[HSE] CaNi4Sn2 (I4/mcm, No. 140): electronic DOS in a window of about ±0.4 eV centered on the Fermi energy = 0.403 states/eV per atom
[r²SCAN] Bi3SeS3 (P21/m, No. 11), (010) slab, 9.6 Å slab: surface energy γ = 0.20 J m⁻²
[CAM-B3LYP+SOC] RaPdO2 (Cmcm, No. 63), Sr on the Ra site, 12.5% Sr substitution (remark: doubtful: the step to a band edge, which was taken from another method's bands, may not hold here): theoretical largest gap near EF = 5.722 eV, theoretical gap between the highest occupied and lowest unoccupied levels = 5.722 eV
[r²SCAN] ordered Ba0.8Sr0.2Zn (P4/mmm, No. 123), (110) slab, 8.4 Å slab: electronic DOS in a window of about ±0.2 eV centered on the Fermi energy = 0.908 states/eV per atom
[r2SCAN+D3(BJ)-ATM] Hf2GaBi3 (P-4m2, No. 115), neutral Bi vacancy (5-fold site), calculated in a cell of 24 atoms: electronic DOS in a window of about ±0.4 eV centered on the Fermi energy = 0.446 states/eV per atom
[HSE] Zr3CoPtNiAl3 (P3, No. 143) (remark: doubtful: the average over energy may be far from the value at the Fermi level itself, and can even change the other way): electronic DOS in a window of about ±0.4 eV centered on the Fermi energy = 0.299 states/eV per atom
[r²SCAN] Ag2HfCl6, Zn substituting for Ag in a sheet, 1 in 8: theoretical largest gap near EF = 2.491 eV, theoretical gap between the highest occupied and lowest unoccupied levels = 0.187 eV
[GGA-PBEsol] Ti4NiGaN2 (P-6m2, No. 187) (remark: without LO-TO splitting): maximum zone-center phonon frequency (no LO-TO splitting) = 605 cm⁻¹
[HSE] ordered LaP0.25Sb0.75 (Cmmm, No. 65) (remark: doubtful: it includes the strain energy of another functional's geometry): formation energy per atom = -1.55 eV/atom
[HSE] Ta4MoC4 (I4/m, No. 87), (100) slab, 10.4 Å slab: theoretical bandgap energy = 0.00 eV
[HSE] ZrSnO4 (C2/c), (001) surface, 7.6 Å film: electron affinity χ = 3.33 eV
[GGA-PBEsol] Cu2HgSiSSe3 (Cm, No. 8), (010) slab, 12.0 Å slab: electron affinity χ = 4.74 eV
[r²SCAN] VCr (Imma, No. 74), (110) slab, 4.7 Å slab: ⟨dNN⟩ = 2.235 angstrom, film thickness (nucleus to nucleus) = 3.268 angstrom, closest atom–atom distance = 2.223 angstrom
[GGA-PBEsol] InAlO3 (R3, No. 146), neutral H interstitial, pure-element reservoirs, 40-atom supercell: ΔEf = 0.99 eV
[EV93] In4S3Se3 (Pm), sheet, 1 layer (remark: doubtful): electron affinity χ = 3.88 eV
[r²SCAN] InPO4 (I41/amd), neutral P vacancy, 36-atom cell: net spin magnetic moment per cell = 1 μ_B, largest local magnetic moment (spin contribution) = 0.677 μ_B
[HISS] BaCa2LaCu (P4/mmm, No. 123), neutral Ba vacancy, calculated in a cell of 30 atoms: electronic DOS in a window of about ±0.4 eV centered on the Fermi energy = 0.852 states/eV per atom
[SOGGA] BaIrO3 (C2/c, No. 15): electronic DOS in a window of about ±0.4 eV centered on the Fermi energy = 0.596 states/eV per atom
[GGA-PBEsol] MnRuNiAl (F-43m, No. 216), Co on the Ru site, substitution level 1/8: electronic DOS in a window of about ±0.4 eV centered on the Fermi energy = 0.663 states/eV per atom, degree of spin polarisation around EF = 49.51 %, net spin magnetic moment per cell = 32.65 μ_B, largest local magnetic moment (spin contribution) = 3.090 μ_B
[GGA-PBEsol] Ru5Pt4 (I4/mmm), (001) surface, 3.8 Å film: electronic DOS in a window of about ±0.2 eV centered on the Fermi energy = 1.257 states/eV per atom
[HISS] Zn7S2Te5 (R3m, No. 160), Se on the S site (site 1 of 2), 25% Se substitution: theoretical largest gap near EF = 1.697 eV, theoretical gap between the highest occupied and lowest unoccupied levels = 1.697 eV
[HISS] ordered K2.5Li0.5Sb (R-3m, No. 166): theoretical direct band gap = 1.466 eV
[HISS] tetragonal SrTiO3 (I4/mcm), Br substituting for O (6-fold site), 1 in 24: theoretical largest gap near EF = 3.768 eV, theoretical gap between the highest occupied and lowest unoccupied levels = 0.000 eV; vs measured: undoped SrTiO3 (perovskite, I4/mcm): band gap = 3.26 eV (single crystal, 3 K, optical absorption)
[v2-sregTM] Nd2CN2O2 (P-3m1, No. 164): total magnetic moment per atom = 0.86 Bohr magnetons per atom